{"compound": "silver aluminium diselenide", "space_group": "P3m1", "system": "(0001) in-plane biaxial strain of -1.5%", "method": "DFT-HSE06", "calculated minimum direct band gap [eV]": 1.926, "measured": "unstrained AgAlSe2 (I-42d): band gap 2.7 eV (powder, diffuse reflectance)"}
{"compound": "CsInSe2", "space_group": "C2/c", "method": "DFT-HSE06", "calculated minimum direct band gap [eV]": 2.971}
{"compound": "ordered Cd0.5Hg0.5PbS1.5Se0.5", "space_group": "Pm", "method": "DFT-PBEsol", "calculated minimum direct band gap [eV]": 1.546}
{"compound": "ordered Rb0.5K0.5Se0.5S0.5", "space_group": "P3m1", "method": "DFT-HSE06", "calculated minimum direct band gap [eV]": 2.434}
{"compound": "Ba3Se2Te", "space_group": "P-3m1", "system": "in the Pb3Se2Te lattice", "method": "DFT-HSE06", "calculated minimum direct band gap [eV]": 1.993}
{"compound": "ordered ZnS0.5Se0.5", "space_group": "I-42d", "method": "HSEsol", "calculated minimum direct band gap [eV]": 2.695}
{"compound": "zinc-blende cadmium(II) selenide", "method": "DFT-HSE06", "calculated minimum direct band gap [eV]": 1.580, "measured": "band gap 1.7 eV (sphalerite, 300 K, direct)"}
{"compound": "rock-salt indium mononitride", "system": "uniaxial [111] strain of +0.5%", "method": "DFT-r2SCAN", "calculated minimum direct band gap [eV]": 1.218, "measured": "unstrained InN (P63mc): band gap 0.7 eV (approximate)"}